First-principles data

When 27R-carborundum (under uniaxial strain of +0.8% in the [11-20] direction) is calculated with PET-MAD-S 1.6 (machine-learned potential), the volume is 10 Å³ per atom. When unstrained SiC (27-layer polytype, R3m) is measured, the volume is 10.34 Å³/atom (diffraction).
When TiWO5 (Pmc21) (-2% (001) biaxial strain) is calculated with DFT-PBE, the volume is 16 Å³ per atom.
When InTaS2Se2 (Pm) (+0.5% (100) biaxial strain) is calculated with PET-MAD-S 1.6+D3(BJ) (machine-learned potential), the volume is 24 Å³ per atom.
When NaBr2F (P4/mmm) (pressurized to 1.5 GPa) is calculated with DFT-PBE, the volume is 23 Å³ per atom.
When ordered Cd0.5Zn0.5Ga2O4 (F-43m) (pressurized to 20 GPa) is calculated with optB88-vdW, the volume is 10 Å³ per atom.
We ran rev-vdW-DF2 on PbZnS2 (R3m) and found that its volume is 26 Å³ per atom.
When TiWSi4 (Amm2) is calculated with DFT-PBE, the volume is 14 Å³ per atom.
We ran r2SCAN+rVV10 on TiSi3C3Sn (P3m1) and found that its volume is 14 Å³ per atom.
When Pt3Cd3In2 (Pmm2) is calculated with DFT-PBEsol, the volume is 18 Å³ per atom.
We ran MACE-MPA-0+D3(BJ) (machine-learned potential) on MgHfO3 (P4mm) and found that its volume is 14 Å³ per atom.
When bismuth tellurium chloride (P63mc) is calculated with PET-MAD-S 1.6+D3(BJ) (machine-learned potential), the volume is 33 Å³ per atom.
When monoclinic SrBiO3 (+3% (001) biaxial strain) is calculated with DFT-PBEsol, the volume is 16 Å³ per atom. Measurements on unstrained SrBiO3 (P21/c) find a volume of 15.38 Å³/atom (diffraction).